Computed values

GaAsO3 in R3m, No. 160 / DFT (PBEsol) (remark: doubtful: the cell is unstable against strain in DFT) / elastic stiffness constant C11: 218.8 GPa / elastic stiffness constant C12: 125.4 GPa / elastic stiffness constant C13: 33.27 GPa / elastic stiffness constant C33: 131.4 GPa / elastic stiffness constant C44: 8.79 GPa
Lu2ScO2 in I4/mmm, No. 139 / WC (remark: doubtful: it includes the strain energy of another functional's geometry) / formation enthalpy: -2.11 eV atom⁻¹
N in P-1, No. 2, pressure: 1 GPa / B3PW91 / calculated direct band gap: 9.189 eV; vs expt.: N2 (Pa-3): optical gap = 8.5 eV (film, 6 K, VUV absorption)
TiNb3S4Se4 in P3m1, No. 156, pressure: 6 GPa / vdW-DF-cx / net magnetization: 0.00 μB per atom
Fe2Pd3Ni in C2/m, No. 12 / DFT (PBEsol) / net magnetization: 1.28 μB per atom
Cr2N in P4_2/mnm, No. 136 / PET-OMat-S (machine-learned potential) / average volume per atom: 9.8 A^3/atom; vs expt.: Cr2N (P-31m): volume = 9.97 Å³/atom (diffraction)
CuAu2In2 in P-3m1, No. 164 / WC / average DOS within approximately ±0.2 eV of the Fermi level: 0.238 states/eV per atom
Li2PbMnCl6 in P-1, No. 2, parallel (FM) spin order / DFT (LDA) / net magnetization: 0.50 μB per atom
Mo3Ir4Co in Cmm2 / DFT (PBEsol) (remark: without LO-TO splitting) / ω_max(Γ): 216 cm⁻¹
Pb3Mg2S5 in I4/mmm, No. 139 / DFT (PBEsol) (remark: without LO-TO splitting) / ω_max(Γ): 342 cm⁻¹
K2LaReN4 in I-4, No. 82 / PET-OMat-S (machine-learned potential) (remark: doubtful: it relaxed to a cell whose proportions differ from the given one's by over 8%) / formation enthalpy: -0.67 eV atom⁻¹
SrPbF6 in R-3, No. 148 / hybrid DFT (HSE06) (remark: doubtful: it includes the strain energy of another functional's geometry) / formation enthalpy: -2.74 eV atom⁻¹
1T-TiTe2, under uniaxial strain of +0.5% in the [11-20] direction / r2SCAN+D3(BJ) / average lateral strain: -0.136 %
PBr2 in P-1, No. 2 / optB86b-vdW / calculated direct band gap: 2.004 eV
Fe2CrCSn in P4/mmm, No. 123, +2% (001) biaxial strain, out-of-plane dimension fixed / hybrid DFT (HSE06) / calculated bandgap: 0.00 eV
Pt7Al in Fm-3m, +2% uniaxial strain along [111] / EAM (force field) / strain energy per atom: 3.492 meV/atom / σ (uniaxial, tension positive): 3.533 GPa
CoPt3 in P4/nmm / DFT (r2SCAN) / average DOS within approximately ±0.2 eV of the Fermi level: 1.176 states/eV per atom / spin polarization ratio near the Fermi energy: -35.34 % / maximum spin magnetic moment on a single atom: 2.137 Bohr magnetons; vs expt.: CoPt3 (L1_2 ordered, Pm-3m): ordered moment = 1.64 μB (for Co, bulk, chemically ordered, polarized neutron scattering)
HfTa2C in Cmmm, No. 65, under uniaxial strain of +3% in the [100] direction / DFT (LDA) / average DOS within approximately ±0.2 eV of the Fermi level: 0.543 states/eV per atom / mean Fermi velocity ⟨v_F⟩: 3.968 10⁵ m/s
WAu3 in Pmmn, No. 59, under uniaxial strain of -0.75% in the [010] direction / OFR2 / average volume per atom: 16.6 A^3/atom
V6C3N in R3, No. 146 / r2SCAN-L (remark: doubtful: it includes the strain energy of another functional's geometry) / formation enthalpy: -0.71 eV atom⁻¹
ordered Hf0.25Zr0.75Se3 in Cm, No. 8, under uniaxial strain of +3% in the [010] direction / DFT (r2SCAN) / average electron effective mass: 0.45 mₑ
AlGa2NAs2 in Imm2, No. 44 / DFT (r2SCAN) / mass density: 5.060 g/cc / mean NN distance: 2.217 Å / a: 3.703 Å / b: 3.781 Å / cell parameter along the c axis: 15.48 Å / mean bond length between the Al site and its 2 nearest neighbours: 2.016 Å
ordered Zn0.5Cd0.5Te in P-4m2, No. 115, under uniaxial strain of +1.5% in the [110] direction / RS-DDH / calculated bandgap: 1.53 eV
2H-WTe2, pressure: 4 GPa / LAK / average electron effective mass: 0.38 mₑ